Within r2SCAN, Ga3Cu5Cr2 in P21/m is found to have a formation energy of -0.1 eV/atom.
Sn2CdAs2 in C2 was studied in r²SCAN+rVV10, where its formation energy equals -0.1 eV/atom.
Cu2NiZr in Pnma was studied in r2SCAN, where its formation energy equals -0.2 eV/atom.
Within r2SCAN, Cu2RhSc in P4mm is found to have a formation energy of -0.4 eV/atom.
Within r2SCAN, ReSi18N30H11 in P1 is found to have a formation energy of -1.0 eV/atom.
CoAg2Ge2Te5 in P-3 was studied in r²SCAN+rVV10, where its formation energy equals 0.0 eV/atom.
Within r2SCAN, Ta2MgN4 in P4122 is found to have a formation energy of -1.2 eV/atom.
Hg2Mn4Sr2BaAs4 in I4/mmm was studied in r2SCAN, where its formation energy equals -0.8 eV/atom.
Within r2SCAN, V3Sc5Ca in P63/mcm is found to have a formation energy of 0.2 eV/atom.
Fe3ErN4 in P4/mmm was studied in r2SCAN, where its formation energy equals -0.5 eV/atom.
Within r²SCAN+U, HfTiO4 in P21/c is found to have a formation energy of -3.6 eV/atom. When HfTiO4 (orthorhombic alpha-PbO2 type, disordered, Pbcn) is measured, the formation enthalpy is -2034 kJ/mol (powder, 298 K, oxide-melt solution calorimetry with tabulated oxide enthalpies).
Within r2SCAN, Y7Ge in C2/m is found to have a formation energy of -0.2 eV/atom.
Within r²SCAN+rVV10, Bi2InCdBa in P63/mmc is found to have a formation energy of -0.5 eV/atom.
SnPb2GeTe4 in Imma was studied in r²SCAN+rVV10, where its formation energy equals -0.3 eV/atom.
Within r2SCAN, Al3AuSm in I4mm is found to have a formation energy of -0.7 eV/atom.
Within r2SCAN, PtNi4Co4 in I4/mmm is found to have a formation energy of 0.0 eV/atom.